With r²SCAN+D3(BJ), we obtain for Nb2V2S5Se3 (P3m1) (at 3 GPa) a unit-cell edge length a of 3.333 angstrom, a lattice constant c of 22.71 angstrom, a theoretical density of 5.206 g/cm^3, an average nearest-neighbor distance ⟨d_NN⟩ of 2.434 angstrom and an average nearest-neighbor distance at the 6-coordinate V site of 2.389 angstrom. With GGA-PBEsol, we obtain for orthorhombic Mn4Pt2CuAg (C222, no. 21) ((001) plane strained biaxially by +1%) a unit-cell edge length a of 5.355 angstrom, a unit-cell edge length b of 7.819 angstrom, a lattice constant c of 5.285 angstrom, a theoretical density of 11.73 g/cm^3, an average nearest-neighbor distance ⟨d_NN⟩ of 2.611 angstrom and a smallest first-neighbour distance of silver of 2.642 angstrom. With r²SCAN+D3(BJ), we obtain for monoclinic C6H8N2O2 (P21/c, no. 14) (remark: doubtful) a unit-cell edge length a of 3.969 angstrom. In the lab, it shows a = 3.997, b = 8.918, c = 8.925 Å (single crystal, 173 K, single-crystal X-ray diffraction, on the paper's own axes). Calculations on tetragonal EuMn4B4 (P42/n, no. 86) with PBE+U yield a unit-cell edge length a of 7.155 angstrom and a lattice constant c of 3.925 angstrom. With r²SCAN, we obtain for Hf2Fe7 (C2/m) a unit-cell edge length a of 4.803 angstrom, a unit-cell edge length b of 8.389 angstrom, a lattice constant c of 6.314 angstrom, a theoretical density of 10.12 g/cm^3, an average nearest-neighbor distance ⟨d_NN⟩ of 2.522 angstrom and a conventional unit cell angle β of 105.3 deg. Calculations on orthorhombic Ge2Si2C (Imm2, no. 44) (under an applied pressure of 4 GPa) with r²SCAN yield a unit-cell edge length a of 3.562 angstrom, a unit-cell edge length b of 3.591 angstrom, a lattice constant c of 25.65 angstrom, a theoretical density of 4.321 g/cm^3, an average nearest-neighbor distance ⟨d_NN⟩ of 2.145 angstrom and a smallest first-neighbour distance of germanium of 2.071 angstrom. With r²SCAN+D3(BJ), we obtain for trigonal NbW3S3Se5 (P3m1, no. 156) ((0001) plane strained biaxially by +1%) a unit-cell edge length a of 3.324 angstrom, a lattice constant c of 25.28 angstrom, a theoretical density of 7.794 g/cm^3, an average nearest-neighbor distance ⟨d_NN⟩ of 2.501 angstrom, a smallest first-neighbour distance of selenium of 2.533 angstrom and a longest Se bond length in the first coordination shell of 2.545 angstrom. With GGA-PBEsol, we obtain for trigonal Ru2Pt (P-3m1, no. 164) (under an applied pressure of 20 GPa) a unit-cell edge length a of 4.255 angstrom, a lattice constant c of 5.189 angstrom, a theoretical density of 16.21 g/cm^3, an average nearest-neighbor distance ⟨d_NN⟩ of 2.559 angstrom and a d_avg (Ru site to first-shell neighbours) of 2.698 angstrom. Calculations on cubic Co2GaGe (Fm-3m, no. 225) (+0.75% uniaxial strain parallel to [111]) with GGA-PBEsol yield a unit-cell edge length a of 5.720 angstrom, a theoretical density of 9.234 g/cm^3, an average nearest-neighbor distance ⟨d_NN⟩ of 2.471 angstrom, a smallest first-neighbour distance of cobalt of 2.471 angstrom, a longest Co bond length in the first coordination shell of 2.496 angstrom and an average transverse strain of -0.268 %. Calculations on L10 TiIr with r²SCAN yield a unit-cell edge length a of 2.920 angstrom, a lattice constant c of 3.488 angstrom, a theoretical density of 13.41 g/cm^3, an average nearest-neighbor distance ⟨d_NN⟩ of 2.703 angstrom, a smallest first-neighbour distance of iridium of 2.703 angstrom and a longest Ir bond length in the first coordination shell of 2.920 angstrom. Experimentally, it has a = 2.915, c = 3.468 Å (tetragonally distorted CsCl type). With r²SCAN+D3(BJ), we obtain for monoclinic NbWS2Se2 (Pm, no. 6) a unit-cell edge length a of 5.732 angstrom, a unit-cell edge length b of 3.306 angstrom, a lattice constant c of 12.64 angstrom, a theoretical density of 6.918 g/cm^3, an average nearest-neighbor distance ⟨d_NN⟩ of 2.472 angstrom and a conventional unit cell angle β of 90.54 deg. Calculations on monoclinic K2AuCuSe2 (C2/m, no. 12) ((010) plane strained biaxially by +1.5%) with HSE yield a unit-cell edge length a of 15.24 angstrom, a unit-cell edge length b of 4.866 angstrom, a lattice constant c of 5.359 angstrom, a theoretical density of 4.150 g/cm^3, an average nearest-neighbor distance ⟨d_NN⟩ of 2.690 angstrom and a smallest first-neighbour distance of potassium of 3.401 angstrom.